| Compound | Space group | Case | Functional | Result | experiment |
|---|---|---|---|---|---|
| Cd2Pb3O8 | C2/m | - | SCAN+rVV10 | calculated lowest direct band-gap energy E_dir 0.373 eV | - |
| In3GaTe2Se2 | R3m | +2.4% (0001) biaxial strain | HSE06+D3 | calculated lowest direct band-gap energy E_dir 0.414 eV; strain energy per atom 8.594 meV atom⁻¹; mean in-plane normal stress in the tension-positive convention 1.711 GPa | - |
| B7N3P3As | Imm2 | external pressure of 12 GPa | GFN1-xTB (tight binding) | calculated lowest direct band-gap energy E_dir 2.404 eV | - |
| Ag2SbScSe4 | Ama2 | on the lattice of Ag2SbGaSe4 | hybrid DFT (HSE06) | calculated lowest direct band-gap energy E_dir 1.137 eV | - |
| KAlSe2 | I-42d | external pressure of 4 GPa | hybrid DFT (HSE06) | calculated lowest direct band-gap energy E_dir 3.816 eV | - |
| CaBeAsH | P3m1 | - | HSEsol | calculated lowest direct band-gap energy E_dir 2.895 eV; hole eff. mass (directional harmonic avg.) 0.441 m₀ | - |
| Pb2Zn2SeTe3 | P3m1 | - | hybrid DFT (HSE06) | calculated lowest direct band-gap energy E_dir 1.227 eV | - |
| C4H8N2O2Se | P-1 | +1% (010) biaxial strain | PBEsol+D3(BJ) | calculated lowest direct band-gap energy E_dir 2.469 eV | - |
| CaHfN2 | P4/nmm | - | hybrid DFT (HSE06) | calculated lowest direct band-gap energy E_dir 2.863 eV; hole eff. mass (directional harmonic avg.) 0.615 m₀ | - |
| tin(IV) sulfide | P2_1/c | - | r2SCANh+SOC | calculated lowest direct band-gap energy E_dir 3.061 eV | SnS2 (P-3m1): smallest direct gap = 2.88 eV (optical measurement) |
| Br | I4/m | - | B1WC | calculated lowest direct band-gap energy E_dir 2.771 eV | - |
| Ca2ZnO3 | P-3m1 | - | LC-ωPBE | calculated lowest direct band-gap energy E_dir 10.40 eV | - |
| Cs2MgPb | Cmcm | - | DFT (r2SCAN) | calculated lowest direct band-gap energy E_dir 0.354 eV | - |
| In3GaAl3P7 | R3m | - | SCAN | calculated lowest direct band-gap energy E_dir 1.417 eV | - |
| W2Mo2SeTe7 | P3m1 | - | evGW0@PBEsol | calculated lowest direct band-gap energy E_dir 0.760 eV | - |
| Rb2Al2As2O | C2/m | - | revM11 | calculated lowest direct band-gap energy E_dir 6.716 eV; median energy of optical excitations 10.50 eV | - |
| MgCd6S7 | R3m | -0.75% (0001) biaxial strain | DFT (r2SCAN) | calculated lowest direct band-gap energy E_dir 1.738 eV | - |
| PbAg2GeO4 | I222 | - | hybrid DFT (HSE06) | calculated lowest direct band-gap energy E_dir 2.567 eV; hole eff. mass (directional harmonic avg.) 0.875 m₀ | - |
| Mg3ZnO4 | R-3m | - | BEEF-vdW | calculated lowest direct band-gap energy E_dir 3.549 eV | - |
| KYHfTiO6 | F-43m | external pressure of 2 GPa | hybrid DFT (HSE06) | calculated lowest direct band-gap energy E_dir 3.831 eV; hole eff. mass (directional harmonic avg.) 1.133 m₀ | - |
| B2PAs | R3m | +1.2% (10-10) biaxial strain | DD-PBE0 | calculated lowest direct band-gap energy E_dir 3.332 eV | - |
| hexagonal yttria | P-3m1 | uniaxially strained by -2.4% along [1-100] | DFT (r2SCAN) | calculated lowest direct band-gap energy E_dir 5.138 eV | unstrained Y2O3 (Ia-3): band gap = 5.6 eV (approximate value) |
| CaSn2S3 | P-3m1 | - | B3LYP | calculated lowest direct band-gap energy E_dir 1.581 eV; median energy of optical excitations 4.682 eV | - |
| cubic perovskite rubidium lead trichloride | - | - | DFT (r2SCAN) | calculated lowest direct band-gap energy E_dir 2.446 eV | - |